Calculated properties

At the GGA-PBEsol level, MgGdIr4 (No. 216) (on the lattice of MgGdNi4) shows a mean distance to the nearest neighbour of 2.583 Å and a mean distance from the Ir site to its 6 nearest neighbours of 2.446 Å.
At the SCAN level, Ba2HfZrO6 (P4/mmm) (-2.4% biaxial strain in the (110) plane) shows a computed band gap of 3.75 eV.
At the GGA-PBE level, InBN2 (No. 166) shows a lowest optical phonon at the zone centre (negative if imaginary) of -509.2 cm⁻¹.
According to PET-MAD-S 1.6 (machine-learned potential), Ta2Nb3N5 (No. 166) has a shear modulus (Hill average) of 83.75 GPa, a Young's modulus (Hill average) of 225.2 GPa, an elastic constant C11 of 350.1 GPa, an elastic constant C12 of 164.4 GPa, an elastic constant C13 of 210.0 GPa and an elastic constant C33 of 304.2 GPa.
According to GGA-PBE, CdMgTe2 (P3m1) has a volume of 35.1 Å³ per atom.
At the rev-vdW-DF2 level, InGaN2 (No. 166) shows a computed smallest direct gap of 0.346 eV. Experimentally, In0.5Ga0.5N (alloy, wurtzite, P63mc) has a band gap of 1.75 eV (film, 295 K, optical absorption).
According to GLLB-SC, GaAl5P6 (No. 8) (+2% biaxial strain in the (100) plane) has a mean electron mass of 0.37 electron masses.
At the PBE+D3(BJ) level, SiPCl (No. 46) (at 1 GPa) shows a volume of 23.4 Å³ per atom.
At the rev-vdW-DF2 level, AlBN2 (No. 59) (at 6 GPa) shows a lattice constant a of 2.756 Å, a lattice constant b of 4.965 Å, a lattice constant c of 5.061 Å, a density of 3.156 g/cm³, a mean distance to the nearest neighbour of 1.559 Å and a shortest distance from N to its first shell of neighbours of 1.463 Å.
According to GGA-PBEsol, aluminum orthotantalate (No. 115) has a volume of 9.7 Å³ per atom. Measurements on AlTaO4 (C2/m) find a volume of 11.73 Å³/atom (diffraction).
According to PET-OMAD-S (machine-learned potential), wurtzite SiGe has a shear modulus (Hill average) of 47.14 GPa, a Young's modulus (Hill average) of 117.4 GPa, an elastic constant C11 of 143.6 GPa, an elastic constant C12 of 50.16 GPa, an elastic constant C13 of 34.60 GPa and an elastic constant C33 of 166.8 GPa.
At the GW (G₀W₀@PBE) level, BaSnCl4 (No. 166) shows a computed smallest direct gap of 5.449 eV.
At the r²SCAN level, zinc-blende gallium mononitride (+3% biaxial strain in the (001) plane) (remark: without LO-TO splitting) shows a top optical phonon of 528 cm⁻¹. When unstrained GaN (F-43m) is measured, the highest zone-centre phonon is 552 cm⁻¹.
According to MEAM (force field), Fe3Co2Mn (No. 123) (-3% biaxial strain in the (001) plane) has a volume of 11.6 Å³ per atom.
According to AM05, Y2HfTiO7 (Cm) has a computed smallest direct gap of 2.736 eV.
At the r²SCAN level, TiNbO4 (No. 119) (-0.8% uniaxial strain along [110]) shows a density of states within about 0.2 eV of the Fermi level of 0.427 states/eV per atom, a spin polarisation near the Fermi level of 78.77 %, a largest spin moment on one atom of 0.505 μB, an energy relative to the unstrained cell of 0.327 meV/atom and a uniaxial stress, positive in tension of -0.969 GPa.
According to PET-OMat-S (machine-learned potential), Li2SnWTe6 (R3) (remark: without LO-TO splitting) has a top optical phonon of 277 cm⁻¹.
At the GGA-PBE level, BiAlO3 (No. 160) shows a lattice constant a of 5.412 Å, a lattice constant c of 6.789 Å, a density of 8.213 g/cm³, a mean distance to the nearest neighbour of 1.960 Å, a shortest distance from Bi to its first shell of neighbours of 2.288 Å and a longest distance from Bi to its first shell of neighbours of 2.288 Å. When BiAlO3 (perovskite, R3c) is measured, the density is 8.201 g/cm³ (from unit-cell volume).
At the r2SCAN+D3(BJ) level, Ga4TeSe3 (No. 10) (+1.5% biaxial strain in the (001) plane) shows an energy relative to the unstrained cell of 3.945 meV/atom and a mean in-plane stress, positive in tension of 1.644 GPa.
At the r²SCAN level, SnSi2Ge3 (No. 119) (remark: without LO-TO splitting) shows a top optical phonon of 392 cm⁻¹.
According to r²SCAN, Nb2TiVSi4 (No. 25) (+2.4% uniaxial strain along [100]) has a density of states within about 0.2 eV of the Fermi level of 0.486 states/eV per atom.
At the PBE+U level, KBeGdF6 (No. 11) shows a largest spin moment on one atom of 6.840 μB.
At the MACE-MPA-0 (machine-learned potential) level, calcite (calcium carbonate) shows a volume of 12.6 Å³ per atom. Experimentally, it has a volume of 12.26 Å³/atom (diffraction).
According to optB86b-vdW, α-Sr2VO4 (I4/mmm) (+1.5% biaxial strain in the (110) plane, other dimensions held) has a net moment of 0.12 μB per atom.
According to GGA-PBE, TiMoCoAu (No. 99) (+1.6% biaxial strain in the (001) plane) has a strain normal to the (001) plane of -1.771 %.
At the DFT-LDA level, LiZr2NiIn (No. 65) shows a density of states within about 0.2 eV of the Fermi level of 0.814 states/eV per atom.
At the LDA (VWN) level, bcc elemental iron (No. 229) shows a density of states within about 0.2 eV of the Fermi level of 1.003 states/eV per atom, a mean Fermi velocity of 3.968 10⁵ m/s, a spin polarisation near the Fermi level of 44.33 % and a largest spin moment on one atom of 2.158 μB. In experiments on it, the ordered moment is 2.2 μB (bcc, for Fe, 0 K, neutron diffraction).
At the GGA-PBE level, Zn2InAl3O8 (Cm) (+1% uniaxial strain along [100]) shows a lattice constant a of 17.44 Å, a lattice constant b of 3.173 Å, a lattice constant c of 5.531 Å, a density of 4.967 g/cm³, a mean distance to the nearest neighbour of 1.933 Å and a shortest distance from O to its first shell of neighbours of 1.823 Å.
At the GGA-PBEsol level, rutile-type copper difluoride (No. 136) (+2.4% biaxial strain in the (001) plane, other dimensions held) shows a net moment of 0.33 μB per atom.
According to PBE+D3(BJ), WMoS2Se2 (No. 156) (at 0.5 GPa) has a lattice constant a of 3.207 Å, a lattice constant c of 24.71 Å, a density of 7.570 g/cm³, a mean distance to the nearest neighbour of 2.456 Å, a shortest distance from W to its first shell of neighbours of 2.410 Å and a longest distance from W to its first shell of neighbours of 2.530 Å.
According to WC, a nanosheet of BiVBr6 (+2% uniaxial strain along a shortest lattice vector) has an ionization potential of 5.81 eV.
According to PBE+D3(BJ), WPtS2Se2 (No. 164) has a density of 8.761 g/cm³, a mean distance to the nearest neighbour of 2.469 Å, a lattice constant a of 3.457 Å, a lattice constant c of 11.01 Å and a mean distance from the W site to its 6 nearest neighbours of 2.564 Å.